[r2SCAN+D3(BJ)] niobium disulfide (NbS2) (space group R-3m): unit cell dimension a = 3.370 angstrom, unit cell dimension c = 18.13 angstrom, mass density = 4.387 g/cm³, average nearest-neighbor distance ⟨dNN⟩ = 2.473 angstrom, minimum first-shell distance around S = 2.473 angstrom, distance from sulfur to the furthest atom in its first coordination sphere = 2.473 angstrom [experimental value: NbS2 (phase not stated): density 4.6 g/cm³]
[DFT (r2SCAN)] NbNi7 (space group P-6m2): unit cell dimension a = 5.048 angstrom, unit cell dimension c = 4.077 angstrom, mass density = 9.299 g/cm³, average nearest-neighbor distance ⟨dNN⟩ = 2.475 angstrom
[DFT (r2SCAN)] scandium monotelluride (ScTe) (space group P63/mmc), under biaxial strain of +1% in the (0001) plane: unit cell dimension a = 4.173 angstrom, unit cell dimension c = 13.61 angstrom, mass density = 5.586 g/cm³, average nearest-neighbor distance ⟨dNN⟩ = 2.927 angstrom, minimum first-shell distance around Sc = 2.905 angstrom, distance from scandium to the furthest atom in its first coordination sphere = 2.995 angstrom [experimental value: unstrained ScTe (P63/mmc): a = 4.097, c = 13.602 Å (293 K, diffraction); unstrained ScTe (hexagonal, P63/mmc): density 5.65 g/cm³ (298 K)]
[DFT (r2SCAN)] IrMoO5 (space group Pmma): unit cell dimension a = 6.887 angstrom, length of lattice vector b = 3.746 angstrom, unit cell dimension c = 6.188 angstrom, mass density = 7.660 g/cm³, average nearest-neighbor distance ⟨dNN⟩ = 1.899 angstrom
[DFT (r2SCAN)] Nb8Ni (space group Fmmm), at 4 GPa: unit cell dimension a = 4.528 angstrom, length of lattice vector b = 9.826 angstrom, unit cell dimension c = 13.62 angstrom, mass density = 8.788 g/cm³, average nearest-neighbor distance ⟨dNN⟩ = 2.740 angstrom, mean distance d_avg of the 8 nearest atoms from the Ni site = 2.759 angstrom
[rev-vdW-DF2] AsTe2 (space group C2/m): unit cell dimension a = 17.52 angstrom, length of lattice vector b = 4.134 angstrom, unit cell dimension c = 12.92 angstrom, mass density = 5.965 g/cm³, average nearest-neighbor distance ⟨dNN⟩ = 2.720 angstrom, interaxial angle β in the conventional cell = 128.2 deg
[DFT (r2SCAN)] Ba2CuO3 (space group Immm): unit cell dimension a = 3.797 angstrom, length of lattice vector b = 4.117 angstrom, unit cell dimension c = 13.07 angstrom, mass density = 6.278 g/cm³, average nearest-neighbor distance ⟨dNN⟩ = 2.200 angstrom, minimum first-shell distance around Cu = 1.923 angstrom
[DFT (r2SCAN)] Cd6MgZnS6Se2 (space group Fmm2), under biaxial strain of +3.6% in the (010) plane: unit cell dimension a = 8.575 angstrom, length of lattice vector b = 8.013 angstrom, unit cell dimension c = 24.26 angstrom, mass density = 4.441 g/cm³, average nearest-neighbor distance ⟨dNN⟩ = 2.526 angstrom, minimum first-shell distance around Zn = 2.380 angstrom